| formula | space group | system | experiment | theory | remark | result |
|---|---|---|---|---|---|---|
| KMoS$_{2}$ | P$\bar{1}$ | uniaxial [100] strain of +2%, laterally clamped | - | PBEsol | - | strain energy per atom 3.232 meV/atom; applied uniaxial stress (σ > 0 for tension) 3.042 GPa |
| WS$_{3}$ | Pm$\bar{3}$m | +2.4% (111) biaxial strain, out-of-plane dimension fixed | - | optB88-vdW | without LO-TO splitting | highest phonon wavenumber at q = 0 (without LO–TO splitting) 310 cm-1 |
| Zn$_{4}$SnSeTe$_{4}$ | P4mm | - | - | rev-vdW-DF2 | - | mass density 6.028 g/cm³; mean nearest-neighbor separation 2.794 Å; unit cell dimension a 3.941 Å; unit cell dimension c 17.20 Å; average Zn-site bond length (4 nearest neighbors) 2.786 Å |
| zinc-blende ZnO | - | -1.5% isotropic strain within the (111) plane | unstrained ZnO (P63mc): highest zone-centre phonon = 551.7 cm⁻¹ (single crystal, 10 K, inelastic neutron scattering) | PBEsol | without LO-TO splitting | highest phonon wavenumber at q = 0 (without LO–TO splitting) 404 cm-1 |
| rock-salt YSe | Fm$\bar{3}$m | -2.4% isotropic strain within the (001) plane | - | LDA | without LO-TO splitting | highest phonon wavenumber at q = 0 (without LO–TO splitting) 255 cm-1 |
| Ge2In2STe4 | R3m | - | - | rev-vdW-DF2 | - | mass density 6.031 g/cm³; mean nearest-neighbor separation 2.837 Å; unit cell dimension a 4.165 Å; unit cell dimension c 50.43 Å; average In-site bond length (6 nearest neighbors) 3.010 Å |
| omega-Ti | - | - | - | PBE | - | average band velocity magnitude at E$_{F}$ 2.221 10⁵ m/s |
| Cs2MnS2 | Ibam | -1% uniaxial strain along [001] | unstrained Cs2MnS2 (Ibam): volume = 33.54 Å³/atom (diffraction) | PET-OMat-S+D3(BJ) (machine-learned potential) | - | cell volume per atom 32 A^3/atom |
| Cs$_{2}$TiCl$_{6}$ | Fm$\bar{3}$m | pressure: 3 GPa | - | PBEsol | without LO-TO splitting | highest phonon wavenumber at q = 0 (without LO–TO splitting) 338 cm-1 |
| ordered PbSi$_{1.5}$Ge$_{2.5}$ | I$\bar{4}$m2 | - | - | PET-MAD-S 1.6 (machine-learned potential) | - | lowest optical-branch frequency at the BZ center (negative for an imaginary mode) 34.57 cm-1 |
| CrWN$_{2}$ | P6$_{3}$/mmc | - | - | PBE | doubtful | cell volume per atom 9 A^3/atom |
| AlB2-type HfB2 | P6/mmm | - | - | rev-vdW-DF2 | without LO-TO splitting | highest phonon wavenumber at q = 0 (without LO–TO splitting) 805 cm-1 |
| YSc2InN4 | R-3m | - | - | MACE-MPA-0 (machine-learned potential) | - | compression modulus 175 GPa |
| RuCo3Si8 | C2/m | at 6 GPa | - | PBEsol | - | unit cell dimension a 12.48 Å; b lattice parameter 3.738 Å; unit cell dimension c 6.583 Å; mass density 5.490 g/cm³; mean nearest-neighbor separation 2.281 Å; shortest Co–X distance (X in the first shell) 2.257 Å |
| NbRuSi | F$\bar{4}$3m | - | - | PBEsol | - | DOS within ~0.2 eV of E$_{F}$ 1.183 states/eV per atom; average band velocity magnitude at E$_{F}$ 3.217 10⁵ m/s; free-carrier plasma energy averaged over all directions 4.875 eV; direction-averaged resistivity scaling figure of merit (ρ$_{0λ}$) 7.574 10⁻¹⁶ Ω m²; G$_{Hill}$ 55.18 GPa; Young's modulus E in the Hill approximation 151.5 GPa |
| 2H-WSe2 | P63/mmc | - | WSe2 (1H monolayer, P63/mmc): hole mass = 0.42 m_e (monolayer, doped, scanning SET compressibility) | GLLB-SC | - | directional harmonic mean hole mass ⟨1/m$_{h}$*⟩⁻¹ 0.861 m₀ |